Simulation summary

Q: What does r²SCAN give for Na2Te3 (space group Cmce)?
A: The calculated band gap is 0.63 eV.

Q: What does WC give for MoHfN2 (space group P3m1, #156)?
A: The calculated band gap is 0.00 eV.

Experimentally, unstrained InAs (cubic, F-43m) has a band gap of 0.36 eV (300 K).
Task: estimate the r2SCAN+D4 result for zincblende indium arsenide (+2% biaxial strain in the (001) plane, other dimensions held).
Answer: calculated band gap 0.00 eV

Task: estimate the PBE0@PBE result for B2PSb (space group R3m, #160).
Answer: calculated band gap 1.60 eV

Task: estimate the GGA-PBE result for Al5ZrC6 (space group C2/m, #12).
Answer: calculated band gap 0.00 eV

Task: estimate the GGA-PBEsol result for CdZn3Se2Te2 (space group Pm) (-1.2% biaxial strain in the (001) plane).
Answer: calculated band gap 0.55 eV

Task: estimate the PBE0@PBE result for ordered In0.25Al0.75As (space group Amm2, #38) (-1.5% biaxial strain in the (010) plane).
Answer: calculated band gap 2.43 eV

Q: What does GFN1-xTB (tight binding) give for MoWNb2Se8 (space group Pmm2, #25) (-2.25% uniaxial strain along [001])?
A: The calculated band gap is 0.00 eV.

Q: What does revTPSS give for FeNiB2 (space group Pmn21)?
A: The calculated band gap is 0.00 eV.

Task: estimate the HSE06@PBE result for Hf2N2S (space group Immm, #71).
Answer: calculated band gap 3.27 eV

Task: estimate the revTPSS result for CuK5Se3 (space group P-62m, #189).
Answer: calculated band gap 0.81 eV

Q: What does GGA-PBE give for GaAlIn2P3As (space group Pmm2, #25) (at 2 GPa)?
A: The calculated band gap is 1.00 eV.

Task: estimate the GGA-PBE result for PdLa (space group Cmcm, #63) (on the lattice of LaAu).
Answer: calculated band gap 0.00 eV

As measured, AlN (F-43m) has a band gap of 5.34 eV (zincblende).
Task: estimate the GW (G0W0@PBE) result for zincblende aluminum nitride.
Answer: calculated band gap 4.69 eV

Task: estimate the GGA-PBE result for Li2NiW2O8 (space group P-1) (-0.5% biaxial strain in the (010) plane).
Answer: calculated band gap 1.26 eV

In experiments on unstrained LiNbO3 (R3c), the optical gap is 3.8 eV (single crystal, approximate, absorption edge at 330 nm).
Task: estimate the HSE06@PBE result for paraelectric LiNbO3 (space group R-3c) (-1.5% biaxial strain in the (0001) plane).
Answer: calculated band gap 4.66 eV

Task: estimate the rev-vdW-DF2 result for a 2D sheet of ordered InTe0.5Se0.5.
Answer: calculated band gap 1.05 eV

Task: estimate the r2SCAN+D3(BJ) result for W3TaS7Te (space group Cm, #8).
Answer: calculated band gap 0.00 eV

Task: estimate the GGA-PBEsol result for GaAlN2 (space group R-3m) (-2% biaxial strain in the (0001) plane).
Answer: calculated band gap 2.42 eV

Q: What does HSE06@PBE give for Se3Cl2 (space group P21/c, #14) (+1.2% uniaxial strain along [100])?
A: The calculated band gap is 2.37 eV.

In the lab, WMoS4 (alloy, P63/mmc) shows a band gap of 1.4 eV (photoluminescence at ambient conditions).
Task: estimate the optB86b-vdW result for WMoS4 (space group P-3m1).
Answer: calculated band gap 0.90 eV

Task: estimate the DFT-LDA result for Mo2S2SeTe (space group P3m1).
Answer: calculated band gap 0.32 eV

Task: estimate the PBE0@PBE result for RbH2PO3Te (space group Cm, #8).
Answer: calculated band gap 4.69 eV

Task: estimate the r2SCAN+D3(BJ) result for SnW3Se3Te5 (space group Pm, #6).
Answer: calculated band gap 0.00 eV

Task: estimate the GGA-PBE result for AgOs2LiO6 (space group R32, #155).
Answer: calculated band gap 0.00 eV

Task: estimate the HSE06@PBE result for AlY2N3 (space group P-3m1, #164) (at 8 GPa).
Answer: calculated band gap 1.48 eV

Task: estimate the HSE06@PBE result for a 2D sheet of SnSb2Te4 (+0.75% biaxial strain in its plane).
Answer: calculated band gap 0.87 eV

Q: What does HSEsol give for SnHfS3 (space group Pnma) (-2% uniaxial strain along [010])?
A: The calculated band gap is 1.42 eV.

Q: What does HSE give for CoMgGeO4 (space group Imma, #74)?
A: The calculated band gap is 3.28 eV.

In the lab, AlAs (F-43m) shows a band gap of 2.15 eV (zincblende, 298 K).
Q: What does HSE give for zincblende aluminum arsenide (space group F-43m, #216)?
A: The calculated band gap is 2.13 eV.

Task: estimate the DFT-LDA result for Sn2Au3Pd3 (space group Pmm2, #25) (-1.6% biaxial strain in the (001) plane).
Answer: calculated band gap 0.00 eV

Experiment gives unstrained SiO2 (quartz, P3121) a band gap of 9.0 eV (approximate).
Q: What does HSE06@PBE give for alpha-quartz silica (-1% uniaxial strain along [11-20])?
A: The calculated band gap is 7.69 eV.